Q: What does r2SCAN meta-GGA give for the (015) surface of CoNiPtSi6 in Imm2 (no spin)?
A: The surface energy is 1.28 J/m².

Task: estimate the r2SCAN meta-GGA result for the (109) surface of Sr6CaBi2F10 in I4/mmm.
Answer: work function 2.58 eV

Q: What does r²SCAN, Reuss's bound at 300 K give for orthorhombic MnNiAl₂ in Pmma, orthorhombic?
A: The Reuss bulk modulus at 300 K by r2SCAN is 112.3 GPa.

Task: estimate the r2SCAN meta-GGA result for monoclinic LiPd₃Ge₂O₆ in C2/m, monoclinic.
Answer: net magnetic moment 0.00 μB per atom

Q: What does r2SCAN meta-GGA give for cubic Gd₂Ni₂O₇ in Fd-3m, cubic (gap: HSE06, wavelength: 589, thickness: 500)?
A: The theoretical Kane energy of the transition across the least direct gap is 0.07 eV.

Q: What does r²SCAN+U give for Fe2CrVO6 in R3?
A: The theoretical least direct gap is 1.12 eV.

Task: estimate the Boltzmann equation in r²SCAN result for tetragonal ZnTiN₂ in I-42d, tetragonal (temperature: 300).
Answer: mean lattice thermal conductivity at 300 K by the Boltzmann equation in r2SCAN 27.81 W/(m K), lattice thermal conductivity in r2SCAN at 300 K in the worst direction 26.7 W/(m K), ratio of the best direction's lattice thermal conductivity to the worst's at 300 K by the Boltzmann equation in r2SCAN 1.13, mean width of the phonons, as a share of their frequency, at 300 K by the Boltzmann equation in r2SCAN 1.13 % and share of the lattice thermal conductivity that is tunnelling between modes at 300 K by the Boltzmann equation in r2SCAN 0.72 %

Q: What does r2SCAN meta-GGA give for the (0 1 1) surface of orthorhombic Li₃AuZnGaAs₃ in C222₁, orthorhombic?
A: The surface energy is 0.49 J/m².

Task: estimate the r²SCAN+D4 result for alpha-V₂O₅ in Pmmn, orthorhombic.
Answer: largest acousto-optic figure of merit for longitudinal sound 110.47 10⁻¹⁵ s³/kg, largest Brillouin figure n⁷p²/ρv 1540.4 10⁻⁹ m² s/kg, change of the mean refractive index with pressure 38.31 10⁻³ per GPa and largest stress-optic coefficient 24.1 per TPa

Q: What does r2SCAN meta-GGA give for monoclinic Sc₅O₆ in C2/m, monoclinic?
A: The formation energy is -3.42 eV per atom.

Q: What does r²SCAN+rVV10 give for orthorhombic YAlSeS₂ in Pnma, orthorhombic?
A: The bulk modulus is 80 GPa.

Q: What does HSE06+D3 give for orthorhombic SiTe in Pnma, orthorhombic?
A: The net magnetic moment is 0.00 μB per atom.

Q: What does r2SCAN meta-GGA give for trigonal BaMg₂Bi₂ in P-3m1, trigonal?
A: The formation energy is -0.80 eV per atom.

Task: estimate the perturbation theory (r²SCAN) result for rhombohedral Na₆LaBi₃ in R-3m, rhombohedral (temperature: 900, bands: hse06, carriers: electrons, doping: 19).
Answer: electronic permittivity, as AMSET was given it 11.7

Task: estimate the HSE06 hybrid DFT result for rhombohedral TmBiO₃ in R3c, rhombohedral (remark: 4f moments left out).
Answer: net magnetic moment 0.00 μB per atom

Q: What does HSE06 hybrid DFT give for SiS2 in P42/nmc?
A: The volume is 24.2 Å³ per atom.
As measured, SiS2 (I-42d) has a volume of 21.34 Å³/atom (diffraction).

Q: What does r2SCAN meta-GGA give for monoclinic LiHoMgWN₄ in Pc, monoclinic?
A: The electronic permittivity by r2SCAN is 5.24.

Q: What does r²SCAN+U with independent particles and r²SCAN+U's gap give for monoclinic Fe₅O₆ in P2₁, monoclinic (gap: own, wavelength: 589, thickness: 30)?
A: The spread of the onset of absorption between polarisations is 0.00 eV, the absorption coefficient at 589 nm is 3.84 per μm, the limiting solar efficiency of a film 30 nm thick is 13.5 % and the electronic permittivity by independent particles is 6.46.

Task: estimate the r2SCAN meta-GGA result for tetragonal HgGaAlGeAs₄ in I-4, tetragonal.
Answer: density 5.80 g/cm³, energy above competing phases 36 meV/atom and cohesive energy 3.04 eV/atom

Q: What does r2SCAN meta-GGA give for orthorhombic TaV₂P in Cmcm, orthorhombic?
A: The density is 9.35 g/cm³, the energy above competing phases is -50 meV/atom and the states at Fermi level is 0.49 per eV per atom.

Task: estimate the r²SCAN+rVV10 result for cubic ordered CdTe₀.₈₇₅Se₀.₁₂₅ in F-43m, cubic.
Answer: shear modulus 14 GPa and Young's modulus 37 GPa

Q: What does r2SCAN meta-GGA give for tetragonal Mo₅GeB₂ in I4/mcm, tetragonal?
A: The density is 9.27 g/cm³, the energy above competing phases is 25 meV/atom, the cohesive energy is 5.85 eV/atom and the states at Fermi level is 0.59 per eV per atom.

Q: What does r²SCAN+rVV10 give for orthorhombic ordered Cd₀.₇₅Zn₀.₂₅S in Pmn2₁, orthorhombic?
A: The volume is 23.5 Å³ per atom.

Q: What does Boltzmann equation in r²SCAN+U give for Cu2CdWO6 in Pbca (temperature: 300)?
A: The mean width of the phonons, as a share of their frequency, in r2SCAN+U at 300 K is 2.4 % and the share of the lattice thermal conductivity that is tunnelling between modes in r2SCAN+U at 300 K is 16 %.

Q: What does Boltzmann equation in r²SCAN+U give for monoclinic Mg₂VO₃ in C2/m, monoclinic (remark: without scattering by spins)?
A: The ratio of the best direction's lattice thermal conductivity to the worst's at 300 K by the Boltzmann equation in r2SCAN+U is 1.25, the lattice thermal conductivity in its worst direction at 300 K by the Boltzmann equation in r2SCAN+U is 21.82 W/(m K), the mean lattice thermal conductivity at 300 K by the Boltzmann equation in r2SCAN+U is 24.67 W/(m K) and the mean lattice thermal conductivity in r2SCAN+U at 300 K in grains of 20 nm is 8.5 W/(m K).

Task: estimate the r2SCAN meta-GGA result for ZnSi3ON4 in C2/m.
Answer: bulk modulus 160 GPa

Task: estimate the r2SCAN meta-GGA result for the (1 1 1) surface of orthorhombic IrZnGa in Fdd2, orthorhombic.
Answer: surface energy 1.55 J/m²

Q: What does r²SCAN+rVV10 give for monoclinic TeS₂O₈ in C2/c, monoclinic?
A: The net magnetic moment is 0.00 μB per atom.

Q: What does r²SCAN+rVV10 give for monoclinic YHf₃S₆ in C2/m, monoclinic?
A: The bulk modulus is 75 GPa.

Q: What does r2SCAN meta-GGA give for monoclinic BaCa₂MgCd₅AsP₅ in Cm, monoclinic?
A: The ratio of r2SCAN's gap to the mean electron mass is 8.5 eV/mₑ.

Task: estimate the HSE06, intrinsic part, bands filled at 300 K result for trigonal HfBi₆Te₂ in P-3m1, trigonal.
Answer: spin Hall conductivity in HSE06 138 ħ/e S/cm and spin Hall conductivity in HSE06 with the spin along its own flow 123 ħ/e S/cm

Q: What does r2SCAN meta-GGA give for the (021) surface of Li6BeO4 in Pmmn?
A: The ionization potential is 4.69 eV.